Calculated properties

In the lab, Nd2Ti2O7 (P21) shows a volume of 12.25 Å³/atom (diffraction).
Task: estimate the r²SCAN result for Nd2Ti2O7 in I4/mmm.
Answer: volume per atom 14.2 Å³/atom